Simulation summary

SrYF₅ [P4/mmm, tetragonal] by r2SCAN meta-GGA → formation energy -4.34 eV per atom
RuBr₃ [Pmmn, orthorhombic] by r2SCAN+rVV10 → B/G 1.92, vl 2.48 km s⁻¹, transverse sound velocity 1.37 km s⁻¹, Debye velocity 1.53 km s⁻¹, T_Debye 153 K, minimum lattice thermal conductivity 0.33 W/m·K [expt.: RuBr3 (BiI3-type honeycomb, R-3): Debye temperature 159 K (powder, calorimetric, relaxation calorimetry)]
RbK₂TiCl₆ [P1, triclinic] by r2SCAN+U+rVV10 → magnetic moment per atom 0.10 Bohr magnetons per atom
Na₅InS₄ [P2₁/m, monoclinic] by r2SCAN meta-GGA → electron effective mass m* 0.32 m_e
Sr₆Fe₅O₁₅ [P1, triclinic] by r2SCAN+U → average partial charge on strontium by Bader partitioning 1.63 e, average partial charge on iron by Bader partitioning 1.85 e, average partial charge on oxygen by Bader partitioning -1.27 e
Fe₅Co₂ [R3̄m, rhombohedral] by r2SCAN meta-GGA → bulk modulus 196 GPa
PdRuO₄ [P2₁/c, monoclinic] by r2SCAN meta-GGA → ΔE to next VB (same spin) 0.00 eV
ordered MgBr₀.₅Cl₁.₅ [R3̄m, rhombohedral] by r2SCAN+rVV10 → splitting of the top two valence bands 0.07 eV
FeP4 [P21/c] by r2SCAN meta-GGA → mh* at 22° from [101̄] 0.60 m_e, hole effective mass along [010] 0.80 m_e, effective mass of holes in the [101] direction 1.2 m_e
K₃CeNp₃S₈ [R3̄m, rhombohedral] by r2SCAN+rVV10 → average partial charge on potassium by Bader partitioning 0.82 e, average partial charge on cerium by Bader partitioning 1.90 e, average partial charge on neptunium by Bader partitioning 1.93 e, average partial charge on sulfur by Bader partitioning -1.27 e
AcNbVO₆ [C2, monoclinic] by HSE06 hybrid DFT → maximum absolute site-projected moment within V spheres 0.79 Bohr magnetons
Y2NiPt3Si4 [P-4m2] by r2SCAN meta-GGA → Re(ε) at 633 nm -1.7, absorptive part ε2 of the complex permittivity for 633 nm light 12
Rh₂AlSi [Cmcm, orthorhombic] by r2SCAN meta-GGA → volume-specific absorption cross-section σ_abs/V of a small sphere in H₂O (400–700 nm) 16 μm²/μm³, volume-specific absorption cross-section σ_abs/V of a small sphere in H₂O (700–1350 nm) 9.3 μm²/μm³
TiWB₂ [Amm2, orthorhombic] by r2SCAN meta-GGA → volume per atom 10.2 Å3/atom
NaTl₃Nb₄O₉(PO₄)₂ [Ama2, orthorhombic] by r2SCAN meta-GGA → average partial charge on sodium by Bader partitioning 0.90 e, average partial charge on thallium by Bader partitioning 0.84 e, average partial charge on niobium by Bader partitioning 2.92 e, average partial charge on phosphorus by Bader partitioning 3.87 e, average partial charge on oxygen by Bader partitioning -1.34 e
ZrMn₃Rh₄ [Im3̄m, cubic] by r2SCAN meta-GGA → average partial charge on zirconium by Bader partitioning 1.69 e, average partial charge on manganese by Bader partitioning 0.77 e, average partial charge on rhodium by Bader partitioning -1.00 e